Calculated properties

(110) full-Heusler MnNi2Sn surface, 4.2 Å thin film by DFT-r2SCAN => calculated band gap 0.00 eV
Bi2Sb2Se3Te3 (C2/m) by DFT-HSE06 (remark: doubtful: the step to a band edge, which was taken from another method's bands, may not hold here) => calculated band gap 0.00 eV
W3S5Se (Cm) by DFT-HSE06 => calculated band gap 1.48 eV
beta-Ge3N4 (P63/m), (0001) surface, 4.6 Å film by WC => calculated band gap 0.47 eV
(110) chalcopyrite cadmium silicon diarsenide surface, 4.2 Å thin film by DFT-PBEsol => calculated band gap 1.01 eV [experimental value: bulk CdSiAs2 (I-42d): band gap = 1.55 eV]
Zn2SO (No. 8) by DFT-PBEsol => calculated band gap 1.20 eV [experimental value: ZnO0.5S0.5 (alloy): band gap = 2.6 eV (films by pulsed laser deposition and ALD)]
orthorhombic stannous selenide (No. 62) by HSE06@PBE (remark: doubtful) => calculated band gap 1.21 eV [experimental value: band gap = 0.9 eV (orthorhombic)]
MgCd2S3 (Pmn21), (100) surface, 8.2 Å film by HSE06@PBE => calculated band gap 3.10 eV
Mn2BiSbSe4I2 (Cm) by DFT-PBE => calculated band gap 0.39 eV
GaAlO3 (No. 8) by HSE06@PBE => calculated band gap 4.67 eV [experimental value: GaAlO3 (alloy, R-3c): band gap = 6.45 eV (film, XPS energy-loss onset)]
ZnHgSTe (R3m), (11-20) surface, 4.3 Å film by PBE+D3 => calculated band gap 2.08 eV
NaLi3AgCl3Br2 (Imm2) by PBE0 => calculated band gap 5.27 eV
(11-20) LiNbO3-type lithium metatantalate surface, 7.7 Å thin film by DFT-PBE => calculated band gap 3.19 eV [experimental value: bulk LiTaO3 (R3c): band gap = 4.8 eV]
W2MoSi6 (No. 21) by LAK (remark: doubtful: so small a gap may close between the k-points) => calculated band gap 0.07 eV
Hf2NiPtGe2 (No. 115) by DFT-r2SCAN => calculated band gap 0.47 eV
(110) rock salt lead monotelluride surface (No. 225), 11.6 Å thin film by DFT-PBE => calculated band gap 0.37 eV [experimental value: bulk PbTe (cubic, Fm-3m): band gap = 0.31 eV (298 K)]
Al5PAs4 (R3m) by DFT-r2SCAN => calculated band gap 1.77 eV
titanium(II) selenide, film with its surfaces parallel to the (100) planes, ca. 10 Å thick by vdW-DF2 => calculated band gap 0.00 eV
MnHgSeTe (P3m1) by rev-vdW-DF2 (remark: not the ground state) => calculated band gap 0.00 eV
(110) half-Heusler MgCuBi surface, 4.5 Å thin film by DFT-PBEsol => calculated band gap 0.00 eV
elemental thallium, film with its surfaces parallel to the (0001) planes, ~14 Å thick, outermost Tl replaced by In by SCAN => calculated band gap 0.00 eV
ordered Sb2S1.5Se1.5 (No. 11) by HSE06@PBE => calculated band gap 1.32 eV [experimental value: Sb2S1.5Se1.5 (alloy, Pnma): band gap = 1.33 eV (nanostructure, optical absorption)]
3R-tungsten(IV) sulfide (No. 160), two-dimensional structure, 4L by SCAN => calculated band gap 1.17 eV [experimental value: WS2 (R3m): band gap = 2.38 eV (nanostructure, 1 layer, 295 K, scanning tunnelling spectroscopy)]
(100) β-BaCu2S2 surface, 5.8 Å thin film by DFT-PBEsol (remark: doubtful: the gap is so narrow that the bands may be crossed or inverted) => calculated band gap 0.02 eV [experimental value: bulk BaCu2S2 (phase not stated): band gap = 2.3 eV]
(100) hafnium germanate surface (No. 65), 9.8 Å thin film by HSE06@PBE => calculated band gap 2.42 eV
(11-20) AgCuCl2 surface (No. 156), 5.9 Å thin film by DFT-HSE06 => calculated band gap 3.14 eV
(11-20) ordered TaAs0.5P0.5 surface (No. 187), 5.0 Å thin film by revPBE => calculated band gap 0.00 eV
(11-20) ordered Mg0.25Cd0.75Te surface (No. 160), 9.2 Å thin film by DFT (LDA) => calculated band gap 1.75 eV
4H-cadmium diiodide, two-dimensional structure, 3L by HSE06@PBE => calculated band gap 3.10 eV [experimental value: bulk CdI2 (P63mc): band gap = 3.47 eV (an indirect gap, at an unstated temperature, from the absorption edge)]
Sr2Pt2Cd (Immm), (100) surface, 4.5 Å film by DFT-PBEsol => calculated band gap 0.00 eV
2H-molybdenum(IV) telluride, two-dimensional structure, 1 ML by DFT (LDA) => calculated band gap 1.10 eV [experimental value: MoTe2 (P63/mmc): optical gap = 1.07 eV (film, 2 layers, room-temperature photoluminescence)]
Sb2NbAsO10 (No. 38) by PBE0 => calculated band gap 3.52 eV